Crystal & Symmetry & System & measured & Theory & Remark & Result \\
\hline
Ca2HgCuP2 & P-6m2 & - & - & DFT-LDA & without LO-TO splitting & top optical phonon 365 cm⁻¹ \\
In3NP2 & Imm2 & - & - & DFT (r2SCAN) & - & density 5.315 g/cm³; mean distance to the nearest neighbour 2.307 Å; lattice constant a 3.954 Å; lattice constant b 11.95 Å; lattice constant c 5.557 Å; mean distance from the In site to its first shell of neighbours 2.223 Å \\
Zn3CdGe2O8 & R-3m & - & - & PET-OMAD-S (machine-learned potential) & - & shear modulus (Hill average) 54.84 GPa; Young's modulus (Hill average) 148.6 GPa; elastic constant C11 254.9 GPa; elastic constant C12 132.6 GPa; elastic constant C13 129.5 GPa; elastic constant C33 243.2 GPa \\
ZrYP2 & P4/mmm & - & - & MACE-MPA-0 (machine-learned potential) & without LO-TO splitting & top optical phonon 340 cm⁻¹ \\
Sr3LaY3O9 & R3 & - & - & DFT (PBEsol) & - & bulk modulus 113 GPa \\
stannite HgCu2SiTe4 & - & +3% (110) biaxial strain, out-of-plane dimension fixed & - & DFT (r2SCAN) & without LO-TO splitting & top optical phonon 324 cm⁻¹ \\
PtTe & R-3m & uniaxial strain ∥ [1-100]: +2.4% & unstrained PtTe (R-3m): volume = 22.65 Å³/atom (diffraction) & rev-vdW-DF2 & - & volume 24.1 Å³ per atom \\
PdSr3Ba2 & Immm & - & - & hybrid DFT (HSE06) & without LO-TO splitting & top optical phonon 128 cm⁻¹ \\
Y2CN2O2 & P6_3/mmc & - & - & DD-r2SCANH & - & calculated smallest direct gap 6.197 eV \\
SnOsNbLi & F-43m & - & - & DFT-LDA & - & static permittivity 45.2 \\
Ga2InSc2N5 & C2/m & - & - & PET-MAD-S 1.6 (machine-learned potential) & - & shear modulus (Hill average) 119.5 GPa; Young's modulus (Hill average) 300.6 GPa; highest zone-centre vibration of the computed cell 664.6 cm⁻¹; Poisson's ratio (Hill average) 0.257; longitudinal speed of sound in a polycrystal 7.580 km/s; transverse speed of sound in a polycrystal 4.333 km/s \\
Heusler AlNi2Mn & - & - & AlNi2Mn (alloy, Pm-3m): formation enthalpy = -128 kJ/mol, or -0.3317 eV/atom (high-temperature direct reaction calorimetry) & hybrid DFT (HSE06) & doubtful & energy of formation -0.57 eV per atom \\
Cd2Cu4SiGeS8 & Pm & - & - & PET-OMat-S (machine-learned potential) & - & shear modulus (Hill average) 26.92 GPa; Young's modulus (Hill average) 71.60 GPa; highest zone-centre vibration of the computed cell 480.1 cm⁻¹; energy of mixing from Cu2CdSiS4 and Cu2CdGeS4 in the Pmn21 structure 0.787 meV/atom; Poisson's ratio (Hill average) 0.330; longitudinal speed of sound in a polycrystal 4.929 km/s \\
CrV3Zr4Ge4 & C2/m & - & - & SevenNet-0 (machine-learned potential) & - & volume 16.9 Å³ per atom \\
Zn2Rh3Sb & P-3m1 & - & - & DFT (PBEsol) & - & resistivity at 300 K 19.5 μΩ cm \\
SnSrC & P4/nmm & - & - & PET-OMAD-S (machine-learned potential) & - & energy of formation 0.35 eV per atom \\